Simulation summary

TiRuO4 (Cmmm, No. 65), +1.5% isotropic strain within the (100) plane; PBE; magnetization M: 0.24 μB per atom
Mn2Al3Si2 (Pnma); PBE; magnetization M: 0.28 μB per atom
ordered GaTe0.5Se0.5 (P-6m2, No. 187); LDA; minimum optical phonon frequency ω_min at the Γ point (imaginary modes negative): 13.69 1/cm
InLiS (C2/m, No. 12), under 4 GPa; PET-OMAD-S (machine-learned potential); atomic volume: 21.4 Å3/atom
ordered Ge0.25Si0.75O2 (P321, No. 150), -2% isotropic strain within the (0001) plane; rigid-ion Morse (force field); E_strained − E_unstrained: 4.657 meV atom⁻¹; half-trace of the in-plane stress tensor (compression negative): -1.741 GPa
VFeSb (F-43m); PET-OMat-S (machine-learned potential); bulk modulus B0: 150 GPa
monoclinic Ag2CO3, -2.4% [010] uniaxial strain, lateral dimensions fixed; GW (G0W0@PBE); calculated minimum direct energy gap: 2.644 eV
CuSbS2 (Pmn21, No. 31); PBE+D3(BJ); density: 5.123 g/cm³; avg. NN distance rNN: 2.404 Å; unit-cell edge length a: 3.872 Å; unit-cell edge length b: 10.77 Å; lattice constant c: 3.879 Å; average distance from the S site to its first coordination shell: 2.573 Å [observed: CuSbS2 (chalcostibite, Pnma): density 5.011 g/cm³ (calculated from X-ray cell)]
hexagonal BN, +2.4% [11-20] uniaxial strain, lateral dimensions fixed; rev-vdW-DF2 (remark: doubtful); directionally averaged hole effective mass (harmonic mean): 1.010 mₑ
NbC (Fm-3m), on the lattice of VC; PBEsol; second-order elastic constant C44: 216.5 GPa; Voigt-Reuss-Hill Poisson ratio ν_VRH: 0.298; longitudinal sound velocity vl (polycrystalline): 11.10 km/s; polycrystalline shear wave velocity: 5.950 km/s; Debye temperature from elastic constants: 960.4 K [observed: unstrained NbC (NaCl type, Fm-3m): Debye temperature 761 K (calorimetric); unstrained NbC (fcc, Fm-3m): Poisson's ratio 0.21]
MoCo2Si6 (P-3m1), at 5 GPa; PBE; atomic volume: 13.5 Å3/atom
HfWO5 (Pm), +1.2% shear strain between [010] and [001]; mBJ (remark: doubtful); directionally averaged hole effective mass (harmonic mean): 3.394 mₑ
AlB3As4 (P-43m, No. 215), -1.5% isotropic strain within the (001) plane; MACE-MPA-0 (machine-learned potential); E_strained − E_unstrained: 3.035 meV atom⁻¹; half-trace of the in-plane stress tensor (compression negative): -2.061 GPa
InB7N8 (Imm2, No. 44); PBE+D3(BJ); atomic volume: 10.3 Å3/atom
rhombohedral Bi (R-3m), -1.5% biaxial strain in the (0001) plane; LDA; electronic DOS in a window of about ±0.2 eV centered on the Fermi energy: 0.102 states/eV per atom; E_strained − E_unstrained: 4.006 meV atom⁻¹; half-trace of the in-plane stress tensor (compression negative): -1.202 GPa
PVO4 (Cmmm, No. 65); SevenNet-0 (machine-learned potential) (remark: not the ground state); bulk modulus B0: 260 GPa
HfCl3 (P63/mcm, No. 193), under 2 GPa; r²SCAN+D3(BJ); volume change: -8.716 %
Nb7MoN8 (Pmm2, No. 25), ε_biax = +2.4% in the (010) plane, all other strains zero; MACE-MPA-0 (machine-learned potential); E_strained − E_unstrained: 24.11 meV atom⁻¹; half-trace of the in-plane stress tensor (compression negative): 14.28 GPa
antiperovskite Mn3AlN (Pm-3m); PBE; magnetization M: 0.57 μB per atom
Na2CrNiO4 (Imma, No. 74); PBE+U; highest spin magnetic moment among all atomic sites: 2.330 μB
Al2NAs (P3m1, No. 156), lattice parameters set to Al2NP values; LDA; electronic DOS in a window of about ±0.4 eV centered on the Fermi energy: 0.228 states/eV per atom
1T-TaS2 (P-3m1); PBE+D3(BJ); atomic volume: 18.5 Å3/atom [observed: TaS2 (Fmm2): volume 35.06 Å³/atom (diffraction)]
CrW2CN2 (Amm2, No. 38); PET-OMat-S (machine-learned potential); formation energy per atom: -0.35 eV/atom
InGaAl2P4 (Amm2, No. 38); PBEsol; calculated minimum direct energy gap: 1.292 eV